With MACE-MPA-0 (machine-learned potential), we obtain for PdTe2(111) surface (space group Pa-3, #205) (slab thickness = 3.8 Å) a surface energy γ of 0.45 J/m2.
Calculations on In4GaAs5 (space group Cm, #8) with SCAN yield a calculated electronic band gap of 0.00 eV. Experiment gives In0.8Ga0.2As (alloy, zinc blende, F-43m) a band gap of 0.55 eV (film, 77 K, photoluminescence).
Calculations on PdSeS(010) surface (space group P21/c, #14) (slab thickness = 11.4 Å) with vdW-DF2 (remark: doubtful: it includes the strain energy of another functional's geometry) yield a surface energy γ of 0.58 J/m2.
With DFT-PBE, we obtain for monoclinic CoGe a ΔHf of -0.21 eV/atom.
Calculations on vanadium incorporated on the Mo sublattice (site 1 of 2) in W2Mo2S3Se5 (space group P3m1, #156) (1 in every 6 substituted) with PBE+D3(BJ) (remark: doubtful) yield a total magnetic moment per cell of 0.227 Bohr magnetons and a largest atomic spin magnetic moment of 0.061 Bohr magnetons.
Calculations on PbF2(111) surface (space group Fm-3m, #225) (slab thickness = 13.6 Å) with HSE06@PBE yield an electron affinity χ of 2.00 eV.
With PBE0, we obtain for Sc substituting for Mo (next to 6 Se) in Mo2SSe3 (space group P3m1) (1 in 8) (remark: doubtful) a total magnetic moment per cell of 1 Bohr magnetons.
With DFT-PBEsol, we obtain for Ag2AlGaSe4 (space group I-4, #82) a density ρ of 5.393 g/cm³, a mean NN distance of 2.458 Å, a cell parameter a of 5.914 Å, a lattice constant c of 11.06 Å, a mean separation ⟨d⟩ between gallium and its 4 closest neighbors of 2.424 Å and a mean separation ⟨d⟩ between aluminum and its 4 closest neighbors of 2.406 Å.
Calculations on a neutral vacancy on the Te sublattice (V_Te) in W2SSe2Te (space group P3m1, #156) (24-atom simulation cell) with HSE06@PBE yield a calculated largest energy gap near the Fermi level of 1.043 eV and a calculated electronic gap between occupied and empty levels of 1.043 eV.
Calculations on Mg6ZnS7 (space group R-3m, #166) with r2SCAN+D3(BJ) yield a calculated largest energy gap near the Fermi level of 2.406 eV and a calculated electronic gap between occupied and empty levels of 2.406 eV.
With PBE+D3(BJ), we obtain for a neutral C vacancy (site 3 of 6) in SnSi5C6 (space group P3m1) (36-atom cell) (remark: doubtful) a total magnetic moment per cell of 0.395 Bohr magnetons and a largest atomic spin magnetic moment of 0.100 Bohr magnetons.
With HSE06@PBE, we obtain for In2TeSe (space group P63mc, #186) a calculated direct gap Eg,dir of 0.675 eV.
Calculations on Cd substituting for Ga (site 1 of 2) in GaSe (space group P-6m2) (1 in 16) with r2SCANh (remark: doubtful) yield a total magnetic moment per cell of 0.500 Bohr magnetons and a largest atomic spin magnetic moment of 0.068 Bohr magnetons.
With DFT (r2SCAN), we obtain for a neutral vacancy on the S sublattice (V_S) (next to 2 Hf and 1 Sn) in a sheet of Hf3SnSe2S6 (36-atom cell, chemical potentials of the pure elements) an energy of formation of 1.74 eV.
Calculations on ZnSiS3(010) surface (space group Cc, #9) (slab thickness = 16.7 Å) with DFT-PBEsol yield a calculated electronic band gap of 1.69 eV.
With DFT-PBEsol, we obtain for PtNiSi2(110) surface (space group P4mm, #99) (slab thickness = 9.2 Å) a surface energy γ of 0.93 J/m2.